Sr₂PdCu (space group R3m) was studied in PET-MAD-S 1.6 (machine-learned potential), where its mean atomic volume equals 32 Å3/atom. Within r²SCAN+D3(BJ), Ag₂ZnSiSSe₃ (space group Cm) is found to have a mean atomic volume of 23 Å3/atom. TlAgTe (space group P-6m2) was studied in DFT (LDA), where its mean atomic volume equals 28 Å3/atom. Experiment gives TlAgTe (Pnma) a volume of 27.63 Å³/atom (diffraction). ZnIn₂ (space group Cmmm) was studied in DFT (r2SCAN), where its mean atomic volume equals 22 Å3/atom. Within hybrid DFT (HSE06), Ti₃TaNb₂W₃Al₃ (space group Imm2) (+2% biaxial strain in the (001) plane) is found to have a mean atomic volume of 17 Å3/atom. Pb2SiC3 (space group P3m1) was studied in hybrid DFT (HSE06), where its mean atomic volume equals 16 Å3/atom. InGa₂B₂As₅ (space group R3m) (at 1.5 GPa) was studied in DFT (r2SCAN), where its mean atomic volume equals 20 Å3/atom. Within DFT (PBEsol), CsRbH₂Po₂ (space group Amm2) is found to have a mean atomic volume of 34 Å3/atom. Within r²SCAN+D3(BJ)-ATM, lanthanum disilicate (space group C2/m) is found to have a mean atomic volume of 15 Å3/atom. In experiments on La2Si2O7 (P-1), the volume is 13.17 Å³/atom (diffraction). Within PET-OMat-S (machine-learned potential), Zr₃Ru₂NiGa₃ (space group P-62m) is found to have a mean atomic volume of 17 Å3/atom. Within PET-OMat-S (machine-learned potential), dihafnium sulfide (space group P-3m1) is found to have a mean atomic volume of 19 Å3/atom. Within DFT (r2SCAN), MgHfIrRh (space group F-43m) is found to have a mean atomic volume of 16 Å3/atom. ordered Ga₀.₅Al₀.₅P (space group R3m) was studied in hybrid DFT (HSE06), where its mean atomic volume equals 20 Å3/atom. Within DFT (PBEsol), MgZn₂STeSe (space group C2) is found to have a mean atomic volume of 24 Å3/atom. TaNi (space group P4/mmm) was studied in hybrid DFT (HSE06), where its mean atomic volume equals 14 Å3/atom. Within DFT (r2SCAN), In₂GaN₃ (space group Cmc2₁) is found to have a mean atomic volume of 14 Å3/atom. MgHfBi (space group P4/nmm) was studied in DFT (PBEsol), where its mean atomic volume equals 23 Å3/atom. Within DFT (PBEsol), Y₂SiMoO₈ (space group I-4) is found to have a mean atomic volume of 11 Å3/atom. Within GFN1-xTB (tight binding), Ga2AlBP4 (space group P-42m) is found to have a mean atomic volume of 19 Å3/atom. Within DFT (r2SCAN), B₄PAs₂Sb (space group Pmm2) is found to have a mean atomic volume of 14 Å3/atom. CaZnBi (space group I4/mmm) was studied in DFT (PBEsol), where its mean atomic volume equals 25 Å3/atom. Au (space group Fm-3m) was studied in DFT (r2SCAN), where its mean atomic volume equals 18 Å3/atom. In experiments on Au (Fm-3m), the volume is 16.88 Å³/atom (293 K, diffraction). Within DFT (PBEsol), ordered AlAs₀.₅Sb₀.₅ (space group R3m) (+2% uniaxial strain along [0001]) is found to have a mean atomic volume of 26 Å3/atom. Ba₃STe₂ (space group I4/mmm) was studied in DFT (r2SCAN), where its mean atomic volume equals 41 Å3/atom.